First-principles data

Crystal  Symmetry  Functional  Result  measured
CsCu2F6  I4_1/amd, no. 141  r2SCAN meta-GGA  calculated density 4.67 g/cm³; signed distance to the hull of all other phases (positive above) -72 meV per atom; cohesive energy (E_coh) 3.67 eV per atom; DOS at the Fermi level 0.11 per eV per atom  -
ZrSiSe  P4/nmm  r²SCAN+rVV10  cell volume per atom 18.6 Å^3/atom  volume = 18.30 Å³/atom (diffraction)
Zr3Co4Sn  I4_1/amd, no. 141  r2SCAN meta-GGA  computed bandgap 0.00 eV  -
CdTe  I4_1md, no. 109  r²SCAN+D4  cell volume per atom 28.2 Å^3/atom  CdTe (F-43m): volume = 34.01 Å³/atom (diffraction)
KPO3  Pbcm, no. 57  r2SCAN meta-GGA  cell volume per atom 14.0 Å^3/atom  KPO3 (Pnma): volume = 17.11 Å³/atom (diffraction)
LiCoGe  P4/nmm, no. 129  r2SCAN meta-GGA  cell volume per atom 14.6 Å^3/atom  -
Cs4BeP2  R-3m, no. 166  r²SCAN+rVV10  net spin moment 0.00 Bohr magnetons per atom  -
SbSeI  Pnma, no. 62  rev-vdW-DF2  cell volume per atom 31.8 Å^3/atom  volume = 31.15 Å³/atom (diffraction)
CoWN2  R3m  r2SCAN meta-GGA  heat of formation -0.30 eV per atom  -
Ba2ThHfO6  C2/m  HSE06 hybrid DFT  cell volume per atom 16.3 Å^3/atom  -
Ac2CoAl2O7  P-42_1m, no. 113  r²SCAN+U  heat of formation -3.22 eV per atom  -
Rb3Mn2F7  I4/mmm  r²SCAN+U+rVV10  cell volume per atom 16.4 Å^3/atom  -
NaLuW2O8  P-3m1, no. 164  DD-r²SCANH with spin-orbit coupling  computed bandgap 7.99 eV  -
AgCoF6  P-1  r²SCAN+U  calculated density 4.45 g/cm³; signed distance to the hull of all other phases (positive above) 13 meV per atom  -
Lu7Ni8Zn14  Fm-3m, no. 225  r2SCAN meta-GGA  calculated density 9.45 g/cm³; signed distance to the hull of all other phases (positive above) 57 meV per atom; cohesive energy (E_coh) 3.40 eV per atom; DOS at the Fermi level 0.44 per eV per atom  -
AgCuF3  I4/mcm, no. 140  r2SCAN meta-GGA  net spin moment 0.00 Bohr magnetons per atom  -